Computed values

When Ca$_{2}$Zn$_{3}$Ga$_{4}$Si (C222) is calculated with r²SCAN, the unit-cell edge length a is 5.816 angstrom, the b-axis lattice constant is 5.821 angstrom and the c-axis length is 10.99 angstrom.
We ran GGA-PBEsol on As substituting for In in InBi (P4/nmm) (1 in 16) and found that its unit-cell edge length a is 4.921 angstrom, its c-axis length is 4.816 angstrom, its mean distance between the dopant and its 12 nearest neighbours is 3.433 angstrom and its lattice volume change on a per-atom basis is -0.467 %.
When V$_{2}$ZnN (P6$_{3}$/mmc) is calculated with r²SCAN, the unit-cell edge length a is 2.869 angstrom and the c-axis length is 12.92 angstrom.
When FrKCl$_{2}$ (R-3m) is calculated with r²SCAN, the unit-cell edge length a is 4.697 angstrom and the c-axis length is 23.77 angstrom.
When Sn substituting for Ca in CaWO4 (I41/a) (12.5% Sn) is calculated with HSE, the unit-cell edge length a is 5.285 angstrom, the c-axis length is 11.47 angstrom, the mean distance between the dopant and its 8 nearest neighbours is 2.543 angstrom and the lattice volume change on a per-atom basis is 1.406 %.
When RuTlF6 (R-3) is calculated with r²SCAN, the unit-cell edge length a is 5.524 angstrom and the c-axis length is 15.47 angstrom. As measured, RuTlF6 (R-3) has a = 7.6 Å (powder XRD).
We ran r2SCAN+D3(BJ) on Pt5SSe9 (P3m1) and found that its unit-cell edge length a is 3.710 angstrom and its c-axis length is 26.13 angstrom.
When Zn substituting for In (site 6 of 7) in Ti5In11 (P4mm) (1 in 22) is calculated with r²SCAN, the unit-cell edge length a is 4.231 angstrom, the c-axis length is 18.08 angstrom, the mean distance between the dopant and its 12 nearest neighbours is 2.990 angstrom and the lattice volume change on a per-atom basis is -1.156 %.
When Ir substituting for Ru (site 1 of 2) in Ru2CoNiAl4 (P4/mmm) (1 in 8) is calculated with GGA-PBEsol, the unit-cell edge length a is 4.120 angstrom, the c-axis length is 5.827 angstrom, the mean distance between the dopant and its 8 nearest neighbours is 2.558 angstrom and the lattice volume change on a per-atom basis is 0.198 %.
We ran HSE on a Se dopant on a S site (5-fold site) in BaS$_{3}$ (Aea2) (1 in 24) and found that its unit-cell edge length a is 7.113 angstrom, its b-axis lattice constant is 8.522 angstrom, its c-axis length is 7.666 angstrom, its mean distance between the dopant and its 2 nearest neighbours is 2.209 angstrom and its lattice volume change on a per-atom basis is 0.488 %.
We ran r²SCAN on SrCrNiP$_{2}$ (I-4m2) and found that its unit-cell edge length a is 3.811 angstrom and its c-axis length is 11.87 angstrom.
We ran r²SCAN on Ti2IrCo (R-3m) and found that its unit-cell edge length a is 4.319 angstrom and its c-axis length is 10.58 angstrom.
When wurtzite-stannite MgCu$_{2}$SiS$_{4}$ is calculated with HSE, the unit-cell edge length a is 7.558 angstrom, the b-axis lattice constant is 6.457 angstrom, the c-axis length is 6.189 angstrom, the ρ is 3.384 g cm⁻³, the average nearest-neighbor distance is 2.215 angstrom and the average distance between S and its 4 nearest neighbours is 2.312 angstrom. When it is measured, a = 7.563, b = 6.448, c = 6.179 Å (single crystal, single-crystal X-ray diffraction, on the paper's own axes) and the density is 3.392 g/cm³ (orthorhombic, from X-ray cell).
We ran r²SCAN on CsScTe$_{2}$ (Cmcm) and found that its unit-cell edge length a is 4.358 angstrom, its b-axis lattice constant is 7.542 angstrom, its c-axis length is 17.67 angstrom, its ρ is 4.953 g cm⁻³, its average nearest-neighbor distance is 3.179 angstrom and its average distance between Cs and its 6 nearest neighbours is 3.778 angstrom.
When Mg$_{3}$La$_{3}$Pt$_{2}$Pd (P-62m) is calculated with r²SCAN, the unit-cell edge length a is 7.710 angstrom, the c-axis length is 4.142 angstrom, the ρ is 7.680 g cm⁻³, the average nearest-neighbor distance is 2.928 angstrom and the minimum distance between any two atoms is 2.751 angstrom.
When a Ga dopant on a Zn site in Mg$_{3}$Cd$_{2}$ZnS$_{6}$ (P3m1) (1 in 4) is calculated with r²SCAN, the unit-cell edge length a is 4.048 angstrom, the c-axis length is 19.65 angstrom, the mean distance between the dopant and its 4 nearest neighbours is 2.476 angstrom and the lattice volume change on a per-atom basis is 0.803 %.